Simulation summary

DFT-PBEsol run on monoclinic Na₄GeO₃ (space group Cc) finished: E_f = -1.48 eV/atom
SevenNet-l3i5 (machine-learned potential) run on alpha-caesium chloride (space group Pm3̄m), neutral F interstitial defect, 32-atom cell, Cl-rich finished: defect formation enthalpy ΔH_f = -1.14 eV
MACE-MPA-0 (machine-learned potential) run on trigonal TaWS₄ (tantalum tungsten sulfide) (space group P3̄m1), neutral S-site vacancy (site 1 of 4), 36-atom cell, from the pure elements (remark: doubtful: it includes the strain energy of another functional's geometry) finished: defect formation enthalpy ΔH_f = 2.26 eV
rev-vdW-DF2 run on zinc-blende GaSb (space group F-43m), (110) surface, 8.8 Å film (remark: doubtful: it includes the strain energy of another functional's geometry) finished: E_surf = 0.55 J m⁻²
DFT-PBEsol run on NiFe (space group Pmmn) finished: electronic DOS in a window of about ±0.2 eV centered on the Fermi energy = 0.878 states/eV per atom, mean magnitude of the group velocity on the Fermi surface = 2.838 10⁵ m/s, spin polarisation near the Fermi level = -51.73 %, highest spin moment of any atom = 2.495 μB [experiment: Fe0.5Ni0.5 (alloy, Fm-3m): ordered moment 2.6 μB (for Fe, neutron diffraction and magnetometry)]
MACE-MPA-0 (machine-learned potential) run on tetragonal SnTiHf₄Si₂O₁₆ (space group P4̄m2) finished: E_f = -3.13 eV/atom
vdW-DF-cx run on tetragonal germanium(IV) oxide (space group P4₃2₁2) finished: volume per atom = 14.0 Å3/atom [experiment: GeO2 (P42/mnm): volume 9.26 Å³/atom (diffraction)]
DFT-PBEsol run on InCuGa2O4 (space group P-6m2), neutral Cu-on-Ga antisite, 32-atom cell, from the pure elements finished: defect formation enthalpy ΔH_f = 3.61 eV
DFT-r2SCAN run on monoclinic Ag-Ni-Sn compound Ag₂Ni₃Sn₂ (space group C2/m) finished: electronic DOS in a window of about ±0.2 eV centered on the Fermi energy = 0.598 states/eV per atom
DFT-PBE run on rock-salt ZrN (space group Fm-3m), (001) surface, 9.2 Å film finished: average nearest-neighbor distance ⟨d_NN⟩ = 2.224 angstrom, film thickness measured between the outermost atomic centers = 6.970 angstrom, shortest interatomic distance = 2.146 angstrom
DFT-r2SCAN run on vacancy-ordered double perovskite cesium hexachlorotungstate(IV) (space group Fm3̄m), (1 1 0) face, 14.3 Å film finished: work function Φ = 4.24 eV
rev-vdW-DF2 run on trigonal ScAlSe₃ (scandium aluminum selenide) (space group P3m1), Sn at the Al position, 1 in 7 finished: total spin magnetic moment of the cell = 0.980 μB, highest spin moment of any atom = 0.152 μB
PBE+D3(BJ) run on Mg2ZnO3 (space group P2/m), Au substituting for Zn, 1 in 8 (remark: doubtful: it includes the strain energy of another functional's geometry) finished: energy of substitution = 4.95 eV
DFT (LDA) run on trigonal MnFeTe₂ (manganese iron telluride) (space group P3̄m1) (remark: doubtful) finished: electronic DOS in a window of about ±0.2 eV centered on the Fermi energy = 0.647 states/eV per atom, spin polarisation near the Fermi level = -2.18 %
DFT-PBE run on hexagonal TaSiC₂ (space group P6₃mc), N at the C position (next to 4 Ta), 1 in 24 finished: energy of substitution = -1.56 eV
DFT-PBE run on BaLa2ZrO6 (space group P21/c), (001) surface, 9.0 Å film finished: ionization energy = 4.01 eV
DFT-PBE run on orthorhombic titanium(IV) oxide (space group Pnma), (0 1 0) face, 5.7 Å film finished: E_surf = 0.21 J m⁻² [experiment: TiO2 (rutile, P42/mnm): mean surface energy 2.2 J/m² (surface enthalpy)]
DFT-PBE run on L10 ZnPt, (1 1 0) face, 14.2 Å film finished: E_surf = 1.55 J m⁻²
HSE06@PBE run on Cd5S3Se2 (space group Cm), neutral Se vacancy (site 2 of 2), 30-atom cell finished: calculated largest E_g near the Fermi energy = 1.459 eV, calculated energy separation between the highest filled and lowest empty states = 1.459 eV
HSEsol run on rhombohedral ordered Mg₀.₇₅Zn₀.₂₅O (space group R3̄m), (112̄0) face, 7.5 Å film finished: E_vac − E_CBM = 2.68 eV
revPBE run on cubic Ta-In compound TaIn (space group Pm3̄m) finished: electronic DOS in a window of about ±0.4 eV centered on the Fermi energy = 1.011 states/eV per atom
HSE06@PBE run on monoclinic SnPtS₄ (tin platinum sulfide) (space group P2/m), 2D form, 1 layer finished: calculated energy gap = 2.07 eV
r2SCAN+D3(BJ) run on monoclinic ordered In₀.₅Ga₀.₅N (space group Cm), C at the N position (site 6 of 6), 1 in 18 finished: total spin magnetic moment of the cell = 1 μB, highest spin moment of any atom = 0.364 μB
HSE06@PBE run on trigonal ordered W₀.₅Mo₀.₅Se₁.₅Te₀.₅ (space group P3m1), neutral Te-on-Se antisite (site 3 of 3), 24-atom cell finished: calculated largest E_g near the Fermi energy = 1.008 eV, calculated energy separation between the highest filled and lowest empty states = 1.008 eV